Simulation summary

MgAgZnSn in F-43m | PET-OMAD-S (machine-learned potential) | cell volume per atom 19.1 Å^3/atom
hexagonal InB5N6 in No. 189 | rev-vdW-DF2 | cell volume per atom 10.3 Å^3/atom
hexagonal KGePBr2 in No. 187, P = 1.5 GPa | PET-MAD-S 1.6 (machine-learned potential) | cell volume per atom 27.4 Å^3/atom
orthorhombic Ag2CuAl in No. 25 | PET-MAD-S 1.6 (machine-learned potential) | cell volume per atom 15.1 Å^3/atom
Cs3As in P63/mmc | WC | cell volume per atom 41.8 Å^3/atom [measured: Cs3As (P63cm): volume 46.77 Å³/atom (293 K, diffraction)]
cubic cadmium monoxide in No. 225 | revTPSS | cell volume per atom 13.2 Å^3/atom [measured: volume 12.95 Å³/atom (diffraction)]
Ge2SbScTe5 in P3m1 | LDA | cell volume per atom 27.8 Å^3/atom
InAlSb2 in Cm, +1% biaxial strain in the (100) plane | PBE | cell volume per atom 26.3 Å^3/atom
rhombohedral ordered Mg0.5Cd0.5S in No. 160, under biaxial strain of +2% in the (0001) plane | r2SCAN | cell volume per atom 24.5 Å^3/atom
rhombohedral CuIn in No. 166 | LDA | cell volume per atom 16.8 Å^3/atom
Ga2PSb in P-4m2 | LDA | cell volume per atom 23.5 Å^3/atom
SnMoSe4 in P-6m2 | optB88-vdW | cell volume per atom 24.0 Å^3/atom